{"compound": "Ba₂AuBi", "space_group": "#225", "method": "TASK", "calculated Eg [eV]": 1.31}
{"compound": "Ca₂ZnNi₂", "space_group": "#71", "system": "+1.6% (100) biaxial strain", "method": "SevenNet-l3i5 (machine-learned potential)", "remark": "without LO-TO splitting", "maximum zone-center phonon frequency (no LO-TO splitting) [cm⁻¹]": 218}
{"compound": "MgZn₂SeTe₂", "space_group": "#156", "method": "HSE06", "calculated smallest valence-to-conduction band gap at the same k-point [eV]": 1.547}
{"compound": "Ba₄PI₂Br₃", "space_group": "#8", "method": "PBEsol", "mean atomic volume [Å³/atom]": 41.0}
{"compound": "SiC₂As₄", "space_group": "#224", "method": "PBEsol", "remark": "without LO-TO splitting", "maximum zone-center phonon frequency (no LO-TO splitting) [cm⁻¹]": 1016}
{"compound": "Si2Te3S", "space_group": "C2", "method": "PBEsol", "hole effective mass (harmonic mean over directions) [m0]": 0.644, "VRH shear modulus G [GPa]": 11.72, "E_Hill [GPa]": 28.89, "highest zone-center phonon frequency of the computed cell [cm⁻¹]": 471.2, "ΔH_mix relative to SiS₂ (I-42d) and SiTe₂ (I-42d) [meV per atom]": 21.20, "isotropic Poisson ratio (VRH)": 0.232}
{"compound": "Nb3Rh", "space_group": "Pm-3n", "system": "+1% uniaxial strain along [110], other dimensions held", "method": "PET-OMat-S (machine-learned potential)", "lowest zone-centre optic mode frequency (negative when imaginary) [cm⁻¹]": 115.3}
{"compound": "Ti3Cu2", "space_group": "I4/mmm", "method": "PET-OMAD-S (machine-learned potential)", "VRH shear modulus G [GPa]": 50.43, "E_Hill [GPa]": 133.0, "single-crystal elastic constant C11 [GPa]": 157.1, "single-crystal elastic constant C12 [GPa]": 120.6, "single-crystal elastic constant C13 [GPa]": 93.94, "single-crystal elastic constant C33 [GPa]": 168.6}
{"compound": "CaY₂TiO₆", "space_group": "#146", "method": "MS-PBEl", "calculated smallest valence-to-conduction band gap at the same k-point [eV]": 3.963}
{"compound": "LiRbHgTe", "space_group": "#216", "method": "SCAN", "average electron effective mass [m0]": 0.35}
{"compound": "Zr₂N₂Te", "space_group": "#194", "system": "(0001) in-plane biaxial strain of +2%, no out-of-plane cell relaxation", "method": "PET-MAD-S 1.6 (machine-learned potential)", "lowest zone-centre optic mode frequency (negative when imaginary) [cm⁻¹]": 59.68}
{"compound": "MgYCuGa", "space_group": "#216", "method": "PET-MAD-S 1.6 (machine-learned potential)", "longitudinal sound velocity vl (polycrystalline) [km/s]": 4.207, "speed of sound (shear waves, polycrystal) [km/s]": 2.156, "Debye temperature derived from elastic moduli [K]": 268.7}
{"compound": "ScNi₂Al", "space_group": "#123", "method": "RPA@r2SCAN", "E_form [eV per atom]": -0.51}
{"compound": "CrWPt₈Pd₂", "space_group": "#69", "method": "BLYP", "electronic density of states near the Fermi level (within about 0.4 eV) [states/eV per atom]": 1.085, "spin polarization near the Fermi level [%]": 13.15, "largest local magnetic moment (spin contribution) [Bohr magnetons]": 2.191}
{"compound": "Mg2Hf2GeO8", "space_group": "C2", "method": "r2SCAN+D3(BJ)-ATM", "remark": "doubtful", "hole effective mass (harmonic mean over directions) [m0]": 2.093}
{"compound": "hexagonal ZrO", "space_group": "#189", "experimental value": "ZrO (Fm-3m): volume 12.33 Å³/atom (diffraction)", "method": "AM05", "mean atomic volume [Å³/atom]": 12.6}
{"compound": "Ca₂YAgSe₄", "space_group": "#10", "method": "r2SCAN+D3(BJ)-ATM", "static relative permittivity": 16.3}
{"compound": "Au₂SnSb", "space_group": "#166", "system": "+1.5% (11-20) biaxial strain", "method": "LDA", "mean atomic volume [Å³/atom]": 22.3}
{"compound": "Mn₃Al", "space_group": "#225", "method": "OFR2", "remark": "not the ground state; doubtful", "mean atomic volume [Å³/atom]": 11.5}
{"compound": "Mn3ZnC", "space_group": "Pm-3m", "method": "PBEsol+DMFT", "largest lasting magnetic moment of any d shell in the paramagnetic regime [Bohr magnetons]": 2.667, "maximum instantaneous local moment of a d shell [Bohr magnetons]": 3.067}
{"compound": "Cu₄SSeTe₂", "space_group": "#156", "system": "+2% (10-10) biaxial strain", "method": "HISS+SOC", "electronic density of states near the Fermi level (within about 0.2 eV) [states/eV per atom]": 0.560}
{"compound": "Ti2NiPd2", "space_group": "Cm", "method": "PBEsol", "mean atomic volume [Å³/atom]": 14.1}
{"compound": "NaCaP", "space_group": "#216", "method": "PBEsol", "mean high-frequency relative permittivity": 6.075, "static refractive index n(0) averaged over directions": 2.465, "ne − no": 0.000}
{"compound": "Mo₃IrRhAl₃", "space_group": "#156", "method": "r²SCAN", "density [g/cm³]": 8.816, "average nearest-neighbor distance [Å]": 2.550, "cell parameter a [Å]": 4.266, "c-axis lattice parameter [Å]": 7.934, "⟨dNN⟩ (Rh site, 8-fold coordination) [Å]": 2.600}